Calculated properties

We ran rVV10 on V<sub>2</sub>MoS<sub>6</sub> (space group R-3) and found that its DOS near E<sub>F</sub> (about ±0.2 eV) is 0.628 states/eV per atom, its Hill shear modulus is 32.04 GPa, its modulus of elasticity (Hill average) is 79.30 GPa, its elastic constant C<sub>11</sub> is 165.9 GPa, its elastic constant C<sub>12</sub> is 25.04 GPa and its elastic constant C<sub>13</sub> is 22.99 GPa.
When ordered Cd<sub>0.2</sub>Hg<sub>0.4</sub>Zn<sub>0.4</sub>S (space group R3m) is calculated with HSE, the calculated smallest direct gap is 1.485 eV.
When MgLiRbSe<sub>2</sub> (space group I-4m2) is calculated with optB86b-vdW, the average volume per atom is 25.8 Å³ per atom.
We ran PBE0 on gamma-Si3N4 (space group Fd-3m) and found that its average volume per atom is 8.2 Å³ per atom. Experiment gives Si3N4 (P63/m) a volume of 10.39 Å³/atom (150 K, diffraction).
When PdPbF6 (space group R-3) (+2% biaxial strain in the (0001) plane) is calculated with SG4, the relative permittivity ε<sub>r</sub> (electronic contribution, averaged over directions) is 3.761 and the mean long-wavelength refractive index is 1.939.
We ran HSE03 on CaLiAs (space group P6<sub>3</sub>/mmc) (same cell size and shape as LiSrAs) and found that its calculated band gap is 1.57 eV.
When Cs2SrCaCl6 (space group Fm-3m) is calculated with DD-RSH-CAM, the calculated band gap is 8.51 eV.
When LiS<sub>8</sub> (space group P-1) (at 6 GPa) is calculated with rVV10, the lowest optical phonon frequency at Γ (imaginary shown as negative) is 67.33 cm^-1.
When ScSbO<sub>3</sub> (space group R3m) is calculated with LAK, the average volume per atom is 15.2 Å³ per atom.
We ran r²SCAN on Ti<sub>3</sub>SiC (space group Pm-3m) (remark: without LO-TO splitting) and found that its highest Γ-point phonon frequency is 704 cm^-1.
We ran HSE on V4SiSnC2 (space group P-6m2) (on the lattice of V4GaSnC2) and found that its calculated band gap is 0.00 eV.
When CaSrNBr (space group P6<sub>3</sub>mc) is calculated with evGW0@r2SCAN, the calculated smallest direct gap is 3.647 eV.
We ran MACE-MPA-0 (machine-learned potential) on Mg<sub>3</sub>Pd<sub>2</sub> (space group P-3m1) and found that its average volume per atom is 19.2 Å³ per atom.
When ordered In<sub>0.75</sub>Ga<sub>0.25</sub>TeI (space group P1) is calculated with r2SCAN+D3(BJ), the average volume per atom is 38.5 Å³ per atom.
When Lu<sub>2</sub>S (space group P6<sub>3</sub>mc) is calculated with GGA-PBEsol, the elastic constant C<sub>33</sub> is 128.8 GPa, the elastic constant C<sub>44</sub> is 38.66 GPa, the isotropically averaged Drude plasma energy is 2.178 eV, the ab-plane unscreened plasma frequency is 2.054 eV, the intraband plasma energy for polarisation parallel to the c axis is 2.406 eV and the orientationally averaged ρλ figure of merit is 25.86 10⁻¹⁶ Ω m².
We ran PET-OMat-S (machine-learned potential) on ordered Mg<sub>0.75</sub>Hg<sub>0.25</sub>Se<sub>0.5</sub>Te<sub>0.5</sub> (space group P3m1) and found that its compression modulus is 38 GPa.
We ran GGA-PBEsol on AlRuMo<sub>6</sub> (space group Pm-3) (remark: doubtful: the average over energy may be far from the value at the Fermi level itself, and can even change the other way) and found that its DOS near E<sub>F</sub> (about ±0.2 eV) is 1.259 states/eV per atom.
When KVBr5Cl (space group Imm2) is calculated with r2SCANh, the calculated band gap is 1.25 eV.
When Ga<sub>2</sub>Ca<sub>2</sub>S<sub>5</sub> (space group P-3m1) is calculated with PET-OMAD-S+D3(BJ) (machine-learned potential), the lowest optical phonon frequency at Γ (imaginary shown as negative) is 45.45 cm^-1.
When GdSnO (space group C2/m) is calculated with GGA-PBEsol, the compression modulus is 76 GPa.
We ran GGA-PBEsol on FePTe (space group P2<sub>1</sub>/c) and found that its lowest optical phonon frequency at Γ (imaginary shown as negative) is 110.4 cm^-1.
We ran HSE on OsSrRb<sub>2</sub>O<sub>6</sub> (space group Fm-3m) and found that its calculated band gap is 2.18 eV.
We ran LAK on Hf<sub>2</sub>CAs (space group P6<sub>3</sub>/mmc) and found that its DOS near E<sub>F</sub> (about ±0.2 eV) is 0.411 states/eV per atom.
When Mo<sub>4</sub>V (space group R-3m) is calculated with r²SCAN, the bulk resistivity × MFP, c direction is 7.609 10⁻¹⁶ Ω m².
When Cd2AlPN4 (space group Pmn21) is calculated with HSE, the calculated band gap is 2.40 eV.
When ordered CsSnTe<sub>2.5</sub>S<sub>0.5</sub> (space group P1) is calculated with GGA-PBEsol, the Hill shear modulus is 5.34 GPa, the modulus of elasticity (Hill average) is 13.95 GPa, the maximum zone-centre vibrational frequency of the computational cell is 308.5 cm^-1, the mixing energy relative to CsSnS<sub>3</sub> and CsSnTe<sub>3</sub> in the P-1 structure is 16.94 meV per atom, the Poisson's ratio from the Hill-averaged bulk and shear moduli is 0.306 and the longitudinal sound velocity v<sub>l</sub> (polycrystalline) is 1.966 km s⁻¹.
We ran GGA-PBEsol on InVTiC (space group P-6m2) and found that its elastic constant C<sub>33</sub> is 264.1 GPa, its elastic constant C<sub>44</sub> is 104.3 GPa, its Poisson's ratio from the Hill-averaged bulk and shear moduli is 0.224, its longitudinal sound velocity v<sub>l</sub> (polycrystalline) is 6.314 km s⁻¹, its polycrystalline shear wave velocity is 3.766 km s⁻¹ and its Debye characteristic temperature from elastic data is 517.3 K.
We ran AM05 on Sn<sub>3</sub>Se<sub>4</sub> (space group C2/m) (remark: doubtful: it includes the strain energy of another functional's geometry) and found that its enthalpy of formation is -0.40 eV/atom.
When RbCd2BO3BrCl (space group R3) is calculated with SevenNet-l3i5 (machine-learned potential), the average volume per atom is 28.0 Å³ per atom.
We ran PET-OMAD-S+D3(BJ) (machine-learned potential) on HRhS<sub>2</sub> (space group Pmn2<sub>1</sub>) ((010) plane strained biaxially by +1%) (remark: without LO-TO splitting) and found that its highest Γ-point phonon frequency is 2468 cm^-1.
When HfMnBr<sub>6</sub> (space group R-3) is calculated with r²SCAN, the effective mass of electrons is 1.07 m_0.
We ran r²SCAN on Ta3Ti2N5 (space group P-6m2) and found that its DOS near E<sub>F</sub> (about ±0.2 eV) is 0.207 states/eV per atom, its spin polarisation of the electronic states near the Fermi level is -54.93 % and its maximum local spin moment is 0.555 μB.